First-principles data

SnSiS3 [R3c] was studied in DFT (PBE) (remark: doubtful: it includes the strain energy of another functional's geometry), where its formation energy equals -0.38 eV per atom.
Within DFT (PBEsol), Y2ScGaAl2N6 [C2, #5] is found to have a density of 5.332 g/cm3, an average nearest-neighbor distance ⟨dNN⟩ of 2.101 angstrom, a unit-cell parameter a of 5.548 angstrom, a b-axis lattice constant of 9.393 angstrom, a lattice parameter c of 5.550 angstrom and a β angle of the conventional unit cell of 112.0 degrees.
Within DFT (PBE), a neutral platinum-on-cobalt antisite defect (next to 2 Co, 2 Pd and 6 Si) in Co2PtPdSi4 [Pm, #6] (supercell of 32 atoms) is found to have a density of electronic states g(E) within roughly 0.4 eV on either side of the Fermi level of 0.253 states/eV per atom.
Within DFT (PBE), selenium incorporated on the arsenic sublattice in Sn4As3P [Pm-3m, #221] (on 1 of 12 sublattice sites) is found to have a density of electronic states g(E) within roughly 0.4 eV on either side of the Fermi level of 0.347 states/eV per atom.
Zirconium incorporated on the iron sublattice in a sheet of iron(III) chloride (on 1 of 8 sublattice sites) was studied in HSE06 hybrid DFT, where its EA equals 5.93 eV.
Within DFT-LDA, a (10-10)-oriented LiCu2Sn surface [P6_3/mmc, #194] (3.6 Å slab) is found to have an average nearest-neighbor distance ⟨dNN⟩ of 2.430 angstrom, a film thickness (nucleus to nucleus) of 2.509 angstrom and a closest atom–atom distance of 2.365 angstrom.
Within DFT (PBEsol), Cd5ZnP2As2 [Cmmm, #65] is found to have a V/N of 23.1 A^3/atom.
Within DFT-LDA, VCr5Si2 [P-4m2, #115] (remark: doubtful: it includes the strain energy of another functional's geometry) is found to have a V3Si–Cr3Si mixing energy (Pm-3n endmembers as reference) of -27.69 meV/atom.
Within MS2, a (100)-oriented LiAg3Cl4 surface [C2/m, #12] (19.1 Å slab) (remark: doubtful: it includes the strain energy of another functional's geometry) is found to have a surface energy γ of 0.24 J m-2.
A neutral missing silicon atom (site 1 of 3) in GeSi5 [I-4m2, #119] (supercell of 30 atoms) was studied in DFT (PBE), where its avg. 1NN radial relaxation around the defect (+ outward, − inward) equals -0.220 angstrom and its largest host-atom relaxation distance equals 0.358 angstrom.
Within DFT (PBEsol), cubic barium tin oxide [Pm-3m, #221] is found to have a V/N of 14.1 A^3/atom. Experiment gives it a volume of 13.87 Å³/atom (diffraction).
A freestanding sheet of BiSbSeTe2 [R3m, #160] (1-layer) was studied in PBE+D3(BJ) (remark: doubtful), where its E_vac − E_VBM equals 5.14 eV.